Task: estimate the PET-OMAD-S (machine-learned potential) result for MgAg2SiTeSe3 (Cm) (Cm order with 50% unlike pairs).
Answer: cell volume per atom 26.3 Å^3/atom

Task: estimate the MACE-MPA-0 (machine-learned potential) result for Mn2IrCo2PdGa2 (Pmmm).
Answer: cell volume per atom 13.4 Å^3/atom

Task: estimate the DFT (PBEsol) result for Hf2Pt3Ru3 (Pmmm).
Answer: cell volume per atom 15.2 Å^3/atom

Task: estimate the r2SCAN meta-GGA result for TlYbS2 (thallium ytterbium sulfide) (P63/mmc).
Answer: cell volume per atom 25.1 Å^3/atom

Task: estimate the HSE06 hybrid DFT result for Cd5Zn2Se7 (R3m).
Answer: cell volume per atom 27.3 Å^3/atom

Task: estimate the WC result for PbO2 (plumbic oxide) (I41/amd) (+2% biaxial strain in the (100) plane).
Answer: cell volume per atom 17.4 Å^3/atom
As measured, unstrained PbO2 (P42/mnm) has a volume of 13.88 Å³/atom (diffraction).

Task: estimate the rev-vdW-DF2 result for ordered TiSnS2.5Se1.5 (P3m1) (at 2 GPa).
Answer: cell volume per atom 21.1 Å^3/atom

Task: estimate the MEAM (force field) result for VCo intermetallic (Pm-3m) (+1.5% uniaxial strain along [111]).
Answer: cell volume per atom 11.4 Å^3/atom

Q: What does r2SCAN meta-GGA give for SbInF6 (R-3) (-1.5% biaxial strain in the (0001) plane)?
A: The cell volume per atom is 15.7 Å^3/atom.

Task: estimate the DFT (PBEsol) result for MoGe2 (molybdenum digermanide) (P6222) (+0.75% biaxial strain in the (0001) plane).
Answer: cell volume per atom 15.0 Å^3/atom
Experimentally, unstrained MoGe2 (Pnma) has a volume of 15.65 Å³/atom (diffraction).

Task: estimate the HSE06 hybrid DFT result for GeSi5 (P2/c) (+1% biaxial strain in the (001) plane).
Answer: cell volume per atom 20.8 Å^3/atom

Q: What does DFT (PBEsol) give for NbGeW2Si2 (Amm2)?
A: The cell volume per atom is 14.9 Å^3/atom.

Task: estimate the SCAN+rVV10 result for CsSrSb (cesium strontium antimonide) (P63/mmc).
Answer: cell volume per atom 38.8 Å^3/atom

Q: What does DFT (PBEsol) give for Pd7PbP2 (palladium lead phosphide) (I4/mmm) (-2.4% biaxial strain in the (001) plane)?
A: The cell volume per atom is 15.2 Å^3/atom.

Task: estimate the DFT (PBEsol) result for Ag2SnS2Te (Cmc21).
Answer: cell volume per atom 26.2 Å^3/atom

Task: estimate the DFT (PBEsol) result for Mg2Pb3S3Se2 (Imm2) (at 8 GPa).
Answer: cell volume per atom 21.3 Å^3/atom